With PET-MAD-S 1.6 (machine-learned potential), we obtain for monoclinic HfO2 in P21/c (under 7.5 GPa pressure) a cell volume per atom of 11 Å3/atom. Experiment gives HfO2 (P21/c) at ambient pressure a volume of 11.53 Å³/atom (diffraction).